{"formula": "tetragonal titanium oxide TiO2", "sg": "No. 139", "case": "indium at the titanium position (InTi), 8.33% In-doped", "xc": "DFT (LDA)", "cell length a [Å]": 8.643, "lattice parameter c [Å]": 3.774, "average distance from the impurity site to the 4 nearest atoms [Å]": 2.019, "relative change in volume per atom [%]": 2.354}
{"formula": "half-Heusler NbCoSb", "sg": "F-43m", "case": "Ga substituting for Sb, 1 in 8", "xc": "DFT-PBEsol", "cell length a [Å]": 5.869, "average distance from the impurity site to the 4 nearest atoms [Å]": 2.510, "relative change in volume per atom [%]": -1.513}
{"formula": "rhombohedral InAlPSb", "sg": "No. 160", "xc": "DFT-PBEsol", "cell length a [Å]": 4.213, "lattice parameter c [Å]": 21.08, "ρ_calc [g cm⁻³]": 4.527, "average nearest-neighbor distance [Å]": 2.555, "shortest nearest-neighbor distance [Å]": 2.509}
{"formula": "Ag3Sb", "sg": "Pmmn", "case": "Si substituting for Sb, under +1% of biaxial strain in the (010) plane, 12.5% Si", "xc": "DFT-PBE", "cell length a [Å]": 4.950, "lattice constant b [Å]": 5.910, "lattice parameter c [Å]": 5.440, "average distance from the impurity site to the 12 nearest atoms [Å]": 2.953, "relative change in volume per atom [%]": -0.951}
{"formula": "rhombohedral Ge2Si3", "sg": "No. 160", "xc": "DFT-PBE", "cell length a [Å]": 3.949, "lattice parameter c [Å]": 48.35}
{"formula": "CoSbS", "sg": "P213", "case": "P substituting for S, 1 in 8", "xc": "DFT-r2SCAN", "cell length a [Å]": 5.822, "average distance from the impurity site to the 4 nearest atoms [Å]": 2.359, "relative change in volume per atom [%]": -0.232}
{"formula": "Nb2WMoO8", "sg": "Pmmm", "xc": "DFT-PBEsol", "cell length a [Å]": 2.789, "lattice constant b [Å]": 6.962, "lattice parameter c [Å]": 6.985}
{"formula": "Ta3NbO10", "sg": "Pm", "xc": "DFT-PBE", "cell length a [Å]": 6.859, "lattice constant b [Å]": 3.885, "lattice parameter c [Å]": 7.738}
{"formula": "rhombohedral GeSi2N4", "sg": "No. 160", "case": "carbon at the nitrogen position (CN) (site 4 of 4), substituted fraction x = 1/16", "xc": "DFT-r2SCAN", "cell length a [Å]": 5.581, "lattice parameter c [Å]": 13.84, "average distance from the impurity site to the 4 nearest atoms [Å]": 1.932, "relative change in volume per atom [%]": 1.133}
{"formula": "tetragonal thallium gallium telluride TlGaTe2", "sg": "No. 140", "xc": "DFT-r2SCAN", "cell length a [Å]": 8.591, "lattice parameter c [Å]": 6.886, "experiment": "a = 8.429, c = 6.865 Å (diffraction)"}
{"formula": "tetragonal lead zirconium titanium oxide Pb2ZrTiO6", "sg": "No. 107", "xc": "DFT-PBEsol", "cell length a [Å]": 5.669, "lattice parameter c [Å]": 8.297}
{"formula": "tetragonal TaNb intermetallic", "sg": "No. 129", "case": "hafnium at the tantalum position (HfTa) (next to 4 Nb and 4 Ta), 25% Hf-doped", "xc": "DFT-PBE", "cell length a [Å]": 3.335, "lattice parameter c [Å]": 13.42, "average distance from the impurity site to the 8 nearest atoms [Å]": 2.995, "relative change in volume per atom [%]": 2.538}